NbVC [P3m1], (11-20) surface, 7.5 Å film by DFT-PBEsol -> work function 3.49 eV
monoclinic Li2ZrO3 (010) [C2/c], t_film = 9.1 Å by HSE06@PBE -> calculated bandgap 4.94 eV [experiment: bulk Li2ZrO3 (C2/c): smallest direct gap 5.5 eV (powder, UV-vis diffuse reflectance)]